Calculated properties

Experimentally, Ge (Fd-3m) has a Poisson's ratio of 0.26 (296 K), a microindentation hardness of 7.85 GPa (single crystal), a longitudinal speed of sound of 5.41 km/s, a transverse speed of sound of 3.1 km/s (293 K) and a Debye temperature of 366 K. With GGA-PBEsol, we obtain for 2H-Ge a second-order elastic constant C44 of 37.50 GPa, a ν_H of 0.217, an empirically estimated Vickers hardness of 6.931 GPa, a polycrystalline longitudinal sound velocity of 4.900 km/s, a polycrystalline transverse sound velocity of 2.947 km/s and a Debye temperature (elastic) of 342.1 K.
With WC, we obtain for hexagonal niobium tungsten silicide (NbWSi) [P-62m] a second-order elastic constant C44 of 146.8 GPa, a ν_H of 0.286, a polycrystalline longitudinal sound velocity of 6.070 km/s, a polycrystalline transverse sound velocity of 3.323 km/s and a Debye temperature (elastic) of 444.1 K.
With MACE-MPA-0 (machine-learned potential), we obtain for trigonal intermetallic CoAuZn3 [P3m1] a second-order elastic constant C44 of 30.08 GPa.
With PET-OMAD-S (machine-learned potential), we obtain for hexagonal K2Be2AsP [P-6m2] a second-order elastic constant C44 of 22.13 GPa.
Calculations on tetragonal barium calcium niobium oxide (BaCaNb2O6) [P4/mmm] with MACE-MPA-0 (machine-learned potential) yield a second-order elastic constant C44 of 38.68 GPa, a ν_H of 0.334, a polycrystalline longitudinal sound velocity of 6.763 km/s, a polycrystalline transverse sound velocity of 3.376 km/s and a Debye temperature (elastic) of 471.2 K.
Experimentally, unstrained RuAl (Pm-3m) has a Poisson's ratio of 0.28 (polycrystal, experimental column of Table 8). Calculations on B2 RuAl [Pm-3m] (on the lattice of RuSi) with r²SCAN yield a second-order elastic constant C44 of 169.9 GPa, a ν_H of 0.289, a polycrystalline longitudinal sound velocity of 7.569 km/s, a polycrystalline transverse sound velocity of 4.120 km/s and a Debye temperature (elastic) of 592.0 K.
Experimentally, Mn (I-43m) has a Poisson's ratio of 0.24 (polycrystal, derived from measured elastic moduli) and a longitudinal speed of sound of 5.56 km/s (298 K). Experimentally, Mn (complex cubic, I-43m) has a transverse speed of sound of 3332 m/s (polycrystal). Experimentally, Mn (cubic) has a Debye temperature of 410 K (293 K, calorimetric). With GGA-PBE, we obtain for cubic Mn [Fm-3m] a second-order elastic constant C44 of 179.9 GPa, a ν_H of 0.299, a polycrystalline longitudinal sound velocity of 7.332 km/s, a polycrystalline transverse sound velocity of 3.926 km/s and a Debye temperature (elastic) of 591.7 K.
With PET-OMat-S (machine-learned potential), we obtain for trigonal Ge7C [P3m1] a second-order elastic constant C44 of 40.56 GPa.
With PET-MAD-S 1.6 (machine-learned potential), we obtain for trigonal cadmium mercury zinc telluride (CdHgZnTe3) [P3m1] a second-order elastic constant C44 of 14.63 GPa, a ν_H of 0.325, a polycrystalline longitudinal sound velocity of 3.134 km/s, a polycrystalline transverse sound velocity of 1.596 km/s and a Debye temperature (elastic) of 166.0 K.
With MACE-MPA-0 (machine-learned potential), we obtain for rhombohedral scandium bismuth aluminum oxide (ScBiAl2O6) [R3] a second-order elastic constant C44 of 77.72 GPa, a ν_H of 0.257, a polycrystalline longitudinal sound velocity of 6.511 km/s, a polycrystalline transverse sound velocity of 3.723 km/s and a Debye temperature (elastic) of 557.1 K.
Calculations on TaVN2 [P-3m1] with MACE-MPA-0 (machine-learned potential) yield a second-order elastic constant C44 of 95.38 GPa, a ν_H of 0.313, a polycrystalline longitudinal sound velocity of 6.288 km/s, a polycrystalline transverse sound velocity of 3.279 km/s and a Debye temperature (elastic) of 507.8 K.
Calculations on trigonal cobalt nickel silicide (CoNi3Si2) [P-3m1] with PET-OMat-S (machine-learned potential) yield a second-order elastic constant C44 of 60.52 GPa.
With GGA-PBE, we obtain for fluorite-type NbH2 [Fm-3m] a second-order elastic constant C44 of 89.28 GPa, a ν_H of 0.303, a polycrystalline longitudinal sound velocity of 6.576 km/s, a polycrystalline transverse sound velocity of 3.496 km/s and a Debye temperature (elastic) of 584.5 K.
Calculations on rhombohedral intermetallic PtCu2Al [R-3m] with PET-OMat-S (machine-learned potential) yield a second-order elastic constant C44 of 49.12 GPa, a ν_H of 0.333, a polycrystalline longitudinal sound velocity of 4.669 km/s, a polycrystalline transverse sound velocity of 2.335 km/s and a Debye temperature (elastic) of 326.1 K.
With GGA-PBE, we obtain for tetragonal In6Sb5Bi [P-4m2] a second-order elastic constant C44 of 23.78 GPa.
Calculations on PbSrGe2O6 [P4/mmm] with GGA-PBE yield a second-order elastic constant C44 of 134.6 GPa.